First-principles data

[WC] Cu2ScGaO4 (P-3m1, no. 164): calculated Eg (direct) = 1.528 eV
[EAM (force field)] NiFe (Fd-3m, no. 227): cell volume per atom = 10.6 A^3/atom [experiment: NiFe (P4/mmm): volume = 11.49 Å³/atom (diffraction)]
[DFT (LDA)] InGa (Aem2, no. 39), -1.2% axial strain in the [001] direction: cell volume per atom = 22.8 A^3/atom
[optB88-vdW] PtPdTe2S2 (Pm, no. 6), +1.6% (001) biaxial strain, out-of-plane dimension fixed: DOS within ~0.2 eV of EF = 0.350 states/eV per atom, E_strain = 4.490 meV/atom, average in-plane stress (tensile positive) = 2.096 GPa
[PBE+D3(BJ)] WVS4 (P-6m2, no. 187), +3% (10-10) biaxial strain, out-of-plane dimension fixed: mean nearest-neighbor separation = 2.376 angstrom, minimum distance from V to its nearest neighbors = 2.348 angstrom, maximum first-shell V–neighbour separation r_max = 2.367 angstrom
[DFT-r2SCAN] NbWO5 (I4mm): DOS within ~0.2 eV of EF = 0.279 states/eV per atom
[DFT-PBE] rutile SnO2 (P4_2/mnm, no. 136): calculated energy band gap = 1.00 eV [experiment: band gap = 3.7 eV (rutile)]
[DFT-PBE] CaAgCoAs2 (I-4m2, no. 119), (001) in-plane biaxial strain of -0.5%: DOS within ~0.4 eV of EF = 0.687 states/eV per atom, largest local magnetic moment (spin contribution) = 1.286 μB, E_strain = 0.194 meV/atom, average in-plane stress (tensile positive) = -0.255 GPa
[TPSS] Ag2Cu3InSn2 (Pm), +2% biaxial strain in the (100) plane: calculated energy band gap = 0.00 eV
[PBE+D3] MgZnF4 (I4_1/amd, no. 141), under an applied pressure of 5 GPa (remark: doubtful): harmonic average of the effective mass of holes over crystal directions = 2.323 m0
[DFT-PBE] gamma-TaNO, under +1.5% shear between [001] and [010]: E_strain = 0.583 meV/atom, τ = 0.899 GPa
[DFT-PBE] TiMoN2 (P-3m1): cell volume per atom = 9.9 A^3/atom
[HSE06@PBE] Bi2O2Se (I4/mmm, no. 139), -4.5% [001] uniaxial strain, lateral dimensions fixed: calculated energy band gap = 0.99 eV
[PW91] Mg2STe (P3m1): cell volume per atom = 28.3 A^3/atom
[r²SCAN+rVV10] BaTaO3 (Pm-3m, no. 221), (111) in-plane biaxial strain of +1%: DOS within ~0.2 eV of EF = 0.234 states/eV per atom, E_strain = 2.435 meV/atom, average in-plane stress (tensile positive) = 3.084 GPa
[PET-OMat-S (machine-learned potential)] SnGe3S4 (C2/m, no. 12), -3% (001) biaxial strain, out-of-plane dimension fixed: E_strain = 17.91 meV/atom, average in-plane stress (tensile positive) = -4.886 GPa
[DFT (LDA)] CoV2RuO6 (R3, no. 146), +2% (0001) biaxial strain, out-of-plane dimension fixed: net spin moment = 0.30 Bohr magnetons per atom
[DFT-HSE06] wurtzite AlAs (P63mc), on the lattice of GaAs: calculated Eg (direct) = 2.389 eV [experiment: unstrained AlAs (cubic, F-43m): smallest direct gap = 2.95 eV]
[SevenNet-l3i5 (machine-learned potential)] CaPbZr2O6 (P4mm) (remark: without LO-TO splitting): highest Γ-point phonon frequency = 750 1/cm
[DFT-r2SCAN] MgZnS2 (P3m1, no. 156) (remark: doubtful: it includes the strain energy of another functional's geometry): formation energy from the elements = -1.32 eV atom⁻¹
[DFT-PBEsol] CaPtCdSn (Amm2, no. 38): calculated energy band gap = 0.00 eV
[DFT-r2SCAN] B1 AgCl: cell volume per atom = 21.3 A^3/atom [experiment: volume = 21.33 Å³/atom (diffraction)]
[DFT (LDA)] ZrWO5 (Pm) (remark: doubtful: it includes the strain energy of another functional's geometry): formation energy from the elements = -2.91 eV atom⁻¹
[PET-OMat-S (machine-learned potential)] Fe3Pt3Pd2Ni4 (Pmm2, no. 25), under +1.12% shear between [010] and [100]: E_strain = 0.581 meV/atom, τ = 1.262 GPa